Simulation summary

When the (100) surface of Rb16Hg7TiF32 in P4/mmm is calculated with r2SCAN (remark: perhaps lowered by a distortion), the E_surf is 0.20 J/m^2.

When the (1 1 2) facet of barium aluminum silicide Ba2Al7Si in P-4m2 is calculated with r2SCAN, the workfunction is 3.59 eV.

When the (2 1 1) facet of intermetallic PrSn3 in Pm-3m is calculated with LDA, the E_surf is 0.74 J/m^2.

When Ti3Si4 in Cmcm is calculated with PBEsol, the V/N is 14.4 Å^3/atom.

We ran PBEsol on the tantalum nitride Ta4N5 in I4/m (compare: mixture) and found that its volume calculated with the PBEsol functional is 11.01 Å^3/atom and its E_f (PBEsol) is -1.261 eV atom⁻¹.

When the rubidium indium telluride RbInTe in Cmcm is calculated with r2SCAN+rVV10, the ΔEf is -0.82 eV atom⁻¹.

When praseodymium metaborate (PrB3O6) in C2/c is calculated with r2SCAN, the V/N is 10.3 Å^3/atom. Experimentally, it has a volume of 10.23 Å³/atom (diffraction).

When the (0001) facet of TaBSe in R-3m is calculated with r2SCAN+rVV10, the workfunction is 4.94 eV.

When WO2F2 in Pmc21 is calculated with r2SCAN+rVV10, the V/N is 19.2 Å^3/atom.

When intermetallic Fe5Sn in C2/m is calculated with r2SCAN, the density is 8.40 g/cm3, the E_compound − E_competing phases is 35 meV per atom, the atomisation energy per atom is 4.40 eV atom⁻¹ and the D(EF) is 0.47 per eV per atom.

We ran r2SCAN+rVV10 on the (21-34) facet of InGeTe2 in R-3m and found that its workfunction is 4.41 eV.

We ran r2SCAN on the yttrium indium nitride YIn7N8 in Cm and found that its ΔEf is -0.29 eV atom⁻¹.

When Cu15AuSi8Se16S8 in P1 is calculated with r2SCANh, the calculated band gap is 1.76 eV.

We ran r2SCAN on intermetallic Nb2Mn3Al in P63/mmc and found that its calculated band gap is 0.00 eV.

We ran r2SCAN on La2Re2Si2C in C2/m and found that its V/N is 19.4 Å^3/atom.

When paratellurite (tellurium(IV) oxide) is calculated with r2SCAN+rVV10, the density is 6.06 g/cm3, the E_compound − E_competing phases is -63 meV per atom and the atomisation energy per atom is 3.84 eV atom⁻¹. Measurements on TeO2 (P43212) find a density of 5.99 g/cm³ (paratellurite, 298 K) and a cohesive energy of 241.8 kcal/mol.

We ran r2SCAN on the scandium palladium germanide Sc2Pd5Ge3 in Cmc21 and found that its bulk modulus B is 136 GPa.

When the (01-15) facet of HgInPSe in R3m is calculated with r2SCAN+rVV10 (remark: may be polar), the E_surf is 0.70 J/m^2.

When ordered Rb2LiIn0.125Al0.875H6 in C2/m is calculated with r2SCANh, the calculated band gap is 3.42 eV.

When Cu16CoIn7O32 in P1 is calculated with r2SCAN+U, the maximum local moment m_max is 2.66 μB, the saturation magnetic polarisation Js is 0.00 T and the E(lowest non-FM order) − E(FM) is -24 meV per magnetic atom.

When ordered ZnTe0.2Se0.8 in I-4m2 is calculated with G0W0@r2SCAN, the calculated G₀W₀ gap is 2.41 eV.

When TiGeSi in Cmcm is calculated with r2SCAN+rVV10, the elongation ratio of the Wulff shape is 1.09, the Wulff shape flatness is 1.12, the percentage of total facet area from the dominant form in the equilibrium morphology is 18 %, the average surface energy γ_avg of the Wulff particle is 1.626 J/m^2, the formation energy ΔEf for a 5 nm crystallite is -0.317 eV atom⁻¹ and the ECS sphericity is 0.95.

We ran r2SCAN on the (1 0 0) facet of urusovite CuAlO(AsO4) and found that its E_surf is 0.91 J/m^2.

We ran DD-RSH-CAM with spin-orbit coupling on the magnesium cadmium oxide Mg2CdO3 in P-3m1 and found that its calculated band gap is 4.98 eV.

We ran r2SCAN on the (10-11) facet of intermetallic ThFe3Al2 in P6/mmm and found that its E_surf is 1.82 J/m^2.

We ran HSE06 on MgZn4O5 in P3m1 and found that its calculated minimum direct energy gap is 2.75 eV. Measurements on Zn0.8Mg0.2O (alloy, Fm-3m) find a smallest direct gap of 4.73 eV (film, abstract says band gap).

We ran HSEsol on the lead magnesium mercury selenide PbMg8Hg3Se12 in P1 and found that its V/N is 27.4 Å^3/atom.

We ran r2SCAN on ZnSnSb2 in I-42d and found that its bulk modulus B is 48 GPa. As measured, it has a bulk modulus of 52.6 GPa (polycrystal, from pulse-echo speeds of sound extrapolated to zero porosity).

When the gadolinium cobalt boride GdCo4B4 in P42/nmc is calculated with r2SCAN, the density is 8.29 g/cm3, the E_compound − E_competing phases is 22 meV per atom, the atomisation energy per atom is 5.69 eV atom⁻¹ and the D(EF) is 0.29 per eV per atom.

We ran r2SCAN on Heusler ScPd2Al and found that its V/N is 15.9 Å^3/atom.

When the titanium silver nitride Ti3AgN in Pm-3m is calculated with r2SCAN, the magnetic moment is 0.00 μB/atom.

We ran r2SCAN, against HSE06's band edges on Ga_Si in ordered Mg0.5Hg0.5SiAs2 in I-4 and found that its donor level below the CBM is 1.40 eV, its acceptor ionization energy is 0.09 eV and its min(ET − EV, EC − ET) for the deepest defect level is 0.09 eV.